Calculated properties

DFT (PBEsol) predicts that Cu2AsCl (P3m1) (+1% biaxial strain in the (0001) plane) has an a-axis length of 3.354 Å, a unit cell dimension c of 6.880 Å, a theoretical density of 5.883 g/cm^3, an average nearest-neighbor distance ⟨d_NN⟩ of 2.354 Å, a min. Cl–1NN distance of 2.245 Å and a longest Cl–X distance (X = first-shell neighbor) of 2.473 Å.

DFT (PBEsol) gives Ge5SiN8 (F-43m) (+4.5% uniaxial strain along [111]) an a-axis length of 8.251 Å, a theoretical density of 5.962 g/cm^3, an average nearest-neighbor distance ⟨d_NN⟩ of 1.904 Å, a min. N–1NN distance of 1.819 Å, a longest N–X distance (X = first-shell neighbor) of 2.039 Å and an average Poisson strain of -0.495 %.

DFT (PBEsol) gives Hf2W (Cmmm) (+1.2% uniaxial strain along [010]) an a-axis length of 3.277 Å, a lattice parameter b of 14.57 Å, a unit cell dimension c of 4.786 Å, a theoretical density of 15.72 g/cm^3, an average nearest-neighbor distance ⟨d_NN⟩ of 2.812 Å and a min. W–1NN distance of 2.639 Å.

DFT (PBEsol) predicts that MnFe2Ni3 (P2/m) (-2.25% biaxial strain in the (001) plane) has an a-axis length of 4.221 Å, a lattice parameter b of 2.407 Å, a unit cell dimension c of 6.128 Å, a theoretical density of 9.144 g/cm^3, an average nearest-neighbor distance ⟨d_NN⟩ of 2.407 Å and a min. Mn–1NN distance of 2.407 Å.

DFT (PBE) predicts that GaAl2PAs2 (P3m1) (+0.75% biaxial strain in the (0001) plane) has an a-axis length of 4.033 Å, a unit cell dimension c of 9.767 Å, a theoretical density of 3.676 g/cm^3, an average nearest-neighbor distance ⟨d_NN⟩ of 2.438 Å, a min. As–1NN distance of 2.471 Å and a longest As–X distance (X = first-shell neighbor) of 2.489 Å.

DFT (PBEsol) predicts that Au3Cd2 (C2/m, No. 12) has an a-axis length of 9.142 Å, a lattice parameter b of 4.147 Å, a unit cell dimension c of 6.489 Å, a theoretical density of 15.11 g/cm^3, an average nearest-neighbor distance ⟨d_NN⟩ of 2.879 Å and a lattice parameter β (conventional cell) of 133.2 degrees.

Experimentally, unstrained SiO2 (amorphous, fused quartz) has a density of 2200 kg/m³, or 2.2 g/cm³ (298 K). DFT (PBEsol) gives silica (Fddd, No. 70) (+2.4% strain applied along the [001] axis) an a-axis length of 4.691 Å, a lattice parameter b of 9.394 Å, a unit cell dimension c of 15.15 Å, a theoretical density of 2.390 g/cm^3, an average nearest-neighbor distance ⟨d_NN⟩ of 1.618 Å and a min. O–1NN distance of 1.613 Å.

DFT (PBE) gives LaCo4In4 (P6_3/mmc, No. 194) an a-axis length of 4.409 Å and a unit cell dimension c of 19.89 Å.

In the lab, Fe3AlC (Pm-3m) shows a = 3.758 Å (CaTiO3 type). DFT (PBEsol) gives antiperovskite Fe3AlC an a-axis length of 3.727 Å, a theoretical density of 6.625 g/cm^3 and an average nearest-neighbor distance ⟨d_NN⟩ of 2.018 Å.

DFT (r2SCAN) gives KMoIn2F6 (Fm-3m, No. 225) an a-axis length of 9.043 Å, a theoretical density of 4.299 g/cm^3 and an average nearest-neighbor distance ⟨d_NN⟩ of 2.322 Å.

As measured, unstrained Nb5N6 (P63/mcm) has a = 5.193, c = 10.38 Å (diffraction). DFT (r2SCAN) gives Nb5N6 (P6_3/mcm, No. 193) ((11-20) plane strained biaxially by -2%) an a-axis length of 5.149 Å, a unit cell dimension c of 10.20 Å, a theoretical density of 7.652 g/cm^3, an average nearest-neighbor distance ⟨d_NN⟩ of 2.118 Å, a min. Nb–1NN distance of 2.097 Å and a longest Nb–X distance (X = first-shell neighbor) of 2.197 Å.

DFT (PBEsol) predicts that MnFe2 (C2/m, No. 12) (-2.25% strain applied along the [100] axis) (remark: doubtful) has an a-axis length of 4.175 Å, a lattice parameter b of 2.444 Å, a unit cell dimension c of 6.015 Å, a theoretical density of 9.017 g/cm^3, an average nearest-neighbor distance ⟨d_NN⟩ of 2.416 Å and a min. Mn–1NN distance of 2.419 Å.

DFT (r2SCAN) gives Ge6Sn2Se7Te (Pm, No. 6) ((001) plane strained biaxially by +1.5%) an a-axis length of 10.10 Å, a lattice parameter b of 4.089 Å, a unit cell dimension c of 10.67 Å, a theoretical density of 5.469 g/cm^3, an average nearest-neighbor distance ⟨d_NN⟩ of 2.679 Å and a min. Se–1NN distance of 2.582 Å.

Measurements on unstrained TaN (B_h, P-6m2) find a = 2.936, c = 2.885 Å. Measurements on unstrained TaN (phase not stated) find a density of 13.7 g/cm³. DFT (PBE) gives θ-tantalum nitride ((0001) plane strained biaxially by -1.5%) an a-axis length of 2.908 Å, a unit cell dimension c of 2.916 Å, a theoretical density of 15.16 g/cm^3, an average nearest-neighbor distance ⟨d_NN⟩ of 2.224 Å, a min. Ta–1NN distance of 2.224 Å and a longest Ta–X distance (X = first-shell neighbor) of 2.224 Å.

DFT (PBE) predicts that Mo2FeGe2 (Pnnm, No. 58) has an a-axis length of 9.214 Å, a lattice parameter b of 11.09 Å and a unit cell dimension c of 2.830 Å.

DFT (PBEsol) gives PdPt3 (Pm-3m) an a-axis length of 3.903 Å, a theoretical density of 19.32 g/cm^3 and an average nearest-neighbor distance ⟨d_NN⟩ of 2.760 Å.

In the lab, Li4SiO4 (P21/m) shows a density of 2.392 g/cm³. DFT (PBEsol) gives lithium orthosilicate (P-1, No. 2) an a-axis length of 5.001 Å, a lattice parameter b of 5.006 Å, a unit cell dimension c of 7.493 Å, a theoretical density of 2.415 g/cm^3 and an average nearest-neighbor distance ⟨d_NN⟩ of 1.786 Å.

DFT (PBEsol) gives FeCo2 (C2/m, No. 12) an a-axis length of 10.83 Å, a lattice parameter b of 2.469 Å, a unit cell dimension c of 4.928 Å, a theoretical density of 9.000 g/cm^3, an average nearest-neighbor distance ⟨d_NN⟩ of 2.432 Å and a lattice parameter β (conventional cell) of 103.4 degrees.

DFT (PBEsol) gives PtCoNi2Si8 (R3m, No. 160) (at 6 GPa) an a-axis length of 3.805 Å, a unit cell dimension c of 37.67 Å, a theoretical density of 6.288 g/cm^3, an average nearest-neighbor distance ⟨d_NN⟩ of 2.288 Å and an average Pt-site bond length (8 nearest neighbors) of 2.437 Å.

When unstrained BaFCl (P4/nmm) is measured, a = 4.416, c = 7.248 Å (diffraction). When unstrained BaFCl (tetragonal, P4/nmm) is measured, the density is 4.51 g/cm³ (291 K). DFT (PBE) gives PbFCl-type BaFCl ((001) plane strained biaxially by +1.6%) an a-axis length of 4.498 Å, a unit cell dimension c of 7.190 Å, a theoretical density of 4.379 g/cm^3, an average nearest-neighbor distance ⟨d_NN⟩ of 2.856 Å, a min. Ba–1NN distance of 2.680 Å and a longest Ba–X distance (X = first-shell neighbor) of 2.680 Å.

As measured, WB2 (P63/mmc) at ambient pressure has a = 2.984, c = 13.886 Å (polycrystal, powder XRD). As measured, WB2 (hexagonal) at ambient pressure has a density of 12.75 g/cm³. DFT (PBEsol) gives ω-tungsten diboride (at 8 GPa) an a-axis length of 2.977 Å, a unit cell dimension c of 13.85 Å, a theoretical density of 12.83 g/cm^3, an average nearest-neighbor distance ⟨d_NN⟩ of 1.919 Å and an average W-site bond length (10 nearest neighbors) of 2.319 Å.

DFT (LDA) predicts that BaSrTiSnO6 (F-43m, No. 216) has an a-axis length of 7.947 Å, a theoretical density of 6.452 g/cm^3, an average nearest-neighbor distance ⟨d_NN⟩ of 2.122 Å, a min. Ba–1NN distance of 2.810 Å and a longest Ba–X distance (X = first-shell neighbor) of 2.810 Å.

DFT (PBE) predicts that a free-standing 2D crystal of TaSTe has an a-axis length of 3.540 Å, an average nearest-neighbor distance ⟨d_NN⟩ of 2.590 Å, a vertical height h between the lowest and highest atoms of 3.337 Å, a min. Ta–1NN distance of 2.477 Å and a longest Ta–X distance (X = first-shell neighbor) of 2.477 Å.

DFT (PBE) predicts that Y2Sc4AlN7 (Imm2, No. 44) has an a-axis length of 3.233 Å, a lattice parameter b of 4.634 Å, a unit cell dimension c of 22.69 Å, a theoretical density of 4.715 g/cm^3, an average nearest-neighbor distance ⟨d_NN⟩ of 2.240 Å and a min. N–1NN distance of 2.140 Å.